Computed values

- rhombohedral ordered Sn₀.₁₂₅Ge₀.₂₅Si₀.₆₂₅ (R3m), point defect Ge_Sn⁰, 32-atom simulation cell: WC computed electronic gap between occupied and empty levels 0.040 eV
- Bi2Sb2SeTe5 (C2/m), sheet, 1 layer: r2SCAN+D3(BJ) cleavage energy E_cl 0.30 J/m2
- monoclinic MoWS₂Te₂ (Cm), 2D sheet, 1L: HSE06@PBE computed VBM–CBM gap 1.71 eV
- triclinic magnesium cadmium zinc oxide MgCdZnO₃ (P1), point defect N_O (next to 1 Cd and 3 Mg), 1 out of 12: MACE-MPA-0+D3(BJ) (machine-learned potential) substitutional energy 5.20 eV
- tungsten disilicide (WSi₂), thin film exposing the (0001) face, ~9 Å thick: PBE unit-cell parameter a 4.615 Å, b 7.993 Å, average nearest-neighbor distance 2.496 Å, vertical distance between the top and bottom atoms 6.781 Å
- hexagonal zirconium(IV) sulfide (ZrS₂) (P6₃/mmc): LDA computed VBM–CBM gap 0.00 eV; vs measured: ZrS2 (P-3m1): band gap 1.7 eV
- rock-salt ScS (Fm-3m), (110) surface, 3.6 Å film: LDA D(E) averaged from about 0.2 eV below to about 0.2 eV above E_F 1.056 states/eV per atom
- wurtzite ZnO (P63mc), (10-10) surface, 8.5 Å film: HSE06@PBE VBM depth below vacuum 7.35 eV; vs measured: ionisation energy 7.82 eV ((10-10) face)
- rhombohedral gallium(II) sulfide (GaS) (R3m), 2D sheet, 2 layers thick: r2SCAN+D3(BJ) VBM depth below vacuum 6.21 eV; vs measured: GaS (P63/mmc): ionisation energy 6.5 eV (ultraviolet photoemission in ultrahigh vacuum)
- Ti3Mo4 (C2/m), (110) surface, 8.5 Å film: PBE average nearest-neighbor distance 2.560 Å, slab thickness between the outermost nuclei 7.508 Å, minimum interatomic distance 2.513 Å
- monoclinic manganese vanadium indium boride MnVInB₂ (C2/m): PBEsol average distance from Mn to its 6 nearest neighbors 2.174 Å, average distance from V to its 6 nearest neighbors 2.194 Å
- tetragonal cadmium chromium sulfide (CdCr₂S₄) (I4₁/amd): LDA maximum local spin moment 3.252 Bohr magnetons; vs measured: CdCr2S4 (normal cubic spinel, Fd-3m): ordered moment 3 μB (single crystal, for Cr, 2 K, SQUID magnetometry)
- cobalt nickel silicide CoNiSi₄, thin film exposing the (100) face, approx. thickness: 8 Å, orientation: {110} (parent cubic basis): PBEsol D(E) averaged from about 0.2 eV below to about 0.2 eV above E_F 0.408 states/eV per atom
- BiSbSe3 (R3m), Ge substituting for Sb, 1 in 7: SCAN (remark: doubtful: it includes the strain energy of another functional's geometry) substitutional energy 0.51 eV
- theta-CuAl₂(101) slab, 5.6 Å slab: PET-MAD-S 1.6 (machine-learned potential) surface energy σ 1.24 J/m2
- trigonal ZrHfS₃Te (P3m1), point defect Nb_Hf, 1 out of 4: r2SCAN+D3(BJ) substitutional energy 2.64 eV